Calculations on ZnBaGe (space group P63/mmc, #194) with DFT (r2SCAN) (remark: without LO-TO splitting) yield a maximum zone-center phonon frequency (no LO-TO splitting) of 190 cm⁻¹.

With r²SCAN+U, we obtain for NbTiO4 (space group I41md, #109) (remark: has imaginary modes; without LO-TO splitting) a maximum zone-center phonon frequency (no LO-TO splitting) of 817 cm⁻¹.

Calculations on MgSiAsP (space group I212121, #24) with DFT (r2SCAN) (remark: without LO-TO splitting) yield a maximum zone-center phonon frequency (no LO-TO splitting) of 463 cm⁻¹.

With DFT (r2SCAN), we obtain for beryllium monosulfide (space group P63mc, #186) (remark: without LO-TO splitting) a maximum zone-center phonon frequency (no LO-TO splitting) of 672 cm⁻¹.

Calculations on AgPO4 (space group C2/c, #15) with DFT (r2SCAN) (remark: without LO-TO splitting) yield a maximum zone-center phonon frequency (no LO-TO splitting) of 1058 cm⁻¹.

With r²SCAN+rVV10, we obtain for Cd3Se2S (space group Cc) (remark: without LO-TO splitting) a maximum zone-center phonon frequency (no LO-TO splitting) of 279 cm⁻¹.

With DFT (r2SCAN), we obtain for In3S4 (space group Fd-3m, #227) (remark: without LO-TO splitting) a maximum zone-center phonon frequency (no LO-TO splitting) of 292 cm⁻¹.

Calculations on SnInAsSe (space group P3m1, #156) with r²SCAN+rVV10 (remark: without LO-TO splitting) yield a maximum zone-center phonon frequency (no LO-TO splitting) of 232 cm⁻¹.

In experiments on Ga2S3 (Cc), the highest zone-centre phonon is 407 cm⁻¹ (powder, Raman scattering). With r²SCAN+rVV10, we obtain for digallium trisulfide (space group R-3m, #166) (remark: has imaginary modes; without LO-TO splitting) a maximum zone-center phonon frequency (no LO-TO splitting) of 347 cm⁻¹.

Calculations on titanite-type NaTiO5P with DFT (r2SCAN) (remark: without LO-TO splitting) yield a maximum zone-center phonon frequency (no LO-TO splitting) of 1137 cm⁻¹.

With DFT (r2SCAN), we obtain for MnSi4P4 (space group P1) (remark: has imaginary modes; without LO-TO splitting) a maximum zone-center phonon frequency (no LO-TO splitting) of 509 cm⁻¹.

With DFT (r2SCAN), we obtain for potassium ruthenate(VI) (space group Pnma, #62) (remark: has imaginary modes; without LO-TO splitting) a maximum zone-center phonon frequency (no LO-TO splitting) of 861 cm⁻¹.